We ran rVV10 on NaAlP2Se3S3 (P1) and found that its mean atomic volume is 23.2 Å^3/atom.

We ran PET-MAD-S 1.6 (machine-learned potential) on RbK2F3 (Immm) and found that its mean atomic volume is 21.0 Å^3/atom.

When MoV$_{5}$ (No. 65) is calculated with PET-OMat-S (machine-learned potential), the mean atomic volume is 13.8 Å^3/atom.

When Pb$_{7}$SnSe$_{8}$ (No. 225) is calculated with DFT-r2SCAN, the mean atomic volume is 29.2 Å^3/atom.

We ran rev-vdW-DF2 on Ca$_{2}$BiSb$_{2}$ (No. 71) ((100)-plane biaxial strain: -1.2%) and found that its mean atomic volume is 30.7 Å^3/atom.

We ran DFT-HSE06 on TlGaF$_{4}$ (No. 123) (remark: doubtful: two programs disagree under PBEsol) and found that its mean atomic volume is 15.9 Å^3/atom.

We ran SevenNet-0 (machine-learned potential) on Sn$_{2}$Pb$_{3}$Si$_{3}$ (No. 160) and found that its mean atomic volume is 28.8 Å^3/atom.

When TiRh$_{2}$Ge$_{2}$ (No. 139) ((001)-plane biaxial strain: +1%) is calculated with PET-OMat-S (machine-learned potential), the mean atomic volume is 16.5 Å^3/atom.

When Sc$_{3}$HfSn$_{2}$C$_{2}$ (No. 156) is calculated with DFT-PBEsol, the mean atomic volume is 17.5 Å^3/atom.

We ran DFT-r2SCAN on Ca2HgZnSe4 (R3m) and found that its mean atomic volume is 30.3 Å^3/atom.

We ran DFT-r2SCAN on Re$_{9}$C$_{2}$N (No. 189) and found that its mean atomic volume is 12.3 Å^3/atom.

We ran DFT-PBEsol on TiFe$_{5}$ (No. 216) (under an applied pressure of 5 GPa) and found that its mean atomic volume is 11.5 Å^3/atom.

We ran DFT-PBEsol on InNiCu2Sn8 (I4/mmm) and found that its mean atomic volume is 23.2 Å^3/atom.

When purple plague (AuAl$_{2}$) (No. 225) ((001)-plane biaxial strain: +1.2%) is calculated with EAM (force field), the mean atomic volume is 19.7 Å^3/atom. When unstrained AuAl2 (Fm-3m) is measured, the volume is 18.00 Å³/atom (diffraction).

When NbIrAgPt (No. 47) is calculated with MACE-MPA-0 (machine-learned potential), the mean atomic volume is 16.0 Å^3/atom.

We ran GFN1-xTB (tight binding) on Ti$_{4}$WV$_{3}$C$_{4}$ (No. 160) and found that its mean atomic volume is 11.2 Å^3/atom.